Computed values

RhLiSe2 (space group P3m1) was studied in r2SCAN, where its net spin moment equals 0.00 μB/atom.
Within r2SCAN+rVV10, Ca6Li7 (space group R-3m) is found to have a mass density of 1.18 g/cm^3, an energy above the lowest-energy combination of other phases of 19 meV per atom, a cohesive energy (E_coh) of 1.89 eV atom⁻¹ and a DOS(E_F) of 0.78 per eV per atom.
Within r2SCAN+rVV10, AlAuTe2 (space group I-42d) is found to have a net spin moment of 0.00 μB/atom.
BiTeI (space group Pnma) was studied in r2SCAN+D3, where its formation energy from the elements equals -0.38 eV atom⁻¹. Experimentally, BiTeI (P3m1) has a formation enthalpy of -82.58 kJ/mol (298 K, EMF data of Aliev and Babanly 2008).
Within PBE, Cs4NiAu3O (space group Cm) is found to have a net spin moment of 0.00 μB/atom.
BaScBO6C (space group R3c) was studied in r2SCAN, where its mass density equals 3.87 g/cm^3, its energy above the lowest-energy combination of other phases equals 19 meV per atom and its cohesive energy (E_coh) equals 6.53 eV atom⁻¹.
Within PET-OMat, harmonic (on a structure that the potential relaxed and DFT didn't), Mg2MnWO6 (space group R3) is found to have a MLIP-predicted lowest ω_opt(Γ) (< 0 if imaginary) of 111 cm⁻¹, a highest zone-centre mode wavenumber from an ML force field neglecting LO/TO splitting of 774 cm⁻¹, a lowest cell-doubling zone-boundary phonon frequency (MLIP, imaginary modes shown as negative) of 88 cm⁻¹, a most negative phonon frequency (MLIP, 0 if no imaginary modes) of 0 cm⁻¹, a maximum phonon frequency (machine-learning potential) of 794 cm⁻¹ and an average phonon frequency from a machine-learning interatomic potential of 357 cm⁻¹.
Within r2SCAN+rVV10, Mn5Na2As4 (space group I-42m) is found to have a max. atomic moment of 4.28 μ_B, a magnetization of 0.25 T and a magnetic energy difference ΔE = E_other − E_FM (lowest-energy other order) of -369.3 meV per magnetic atom.
AcBO3 (space group Pnma) was studied in r2SCAN, where its net spin moment equals 0.00 μB/atom.
Within r2SCAN+rVV10, AgKSe (space group P-6m2) is found to have a mean atomic volume of 26.9 A^3/atom. Measurements on AgKSe (P4/nmm) find a volume of 25.84 Å³/atom (diffraction).
MnMoB2 (space group I41md) was studied in r2SCAN, where its B_0 equals 251 GPa.
Within r2SCANh, α-MgLiP is found to have a formation energy from the elements of -0.92 eV atom⁻¹.
Rb2SbCl6 (space group P4/mmm) was studied in HSEsol, where its calculated smallest valence-to-conduction band separation at the same k-point equals 1.07 eV, its calculated fundamental gap including spin–orbit effects equals 0.69 eV, its mass density equals 3.16 g/cm^3 and its energy above the lowest-energy combination of other phases equals 1 meV per atom.
CuSrSb (space group P63/mmc) was studied in HSE06, where its calculated smallest valence-to-conduction band separation at the same k-point equals 0.97 eV.
Within r2SCAN+rVV10, CrPSe3 (space group P21/m) is found to have a mean atomic volume of 22.4 A^3/atom.
AuAgRb2Br6 (space group C2/m) was studied in r2SCAN+rVV10, where its mass density equals 5.20 g/cm^3, its energy above the lowest-energy combination of other phases equals 18 meV per atom, its cohesive energy (E_coh) equals 2.75 eV atom⁻¹ and its DOS(E_F) equals 0.21 per eV per atom.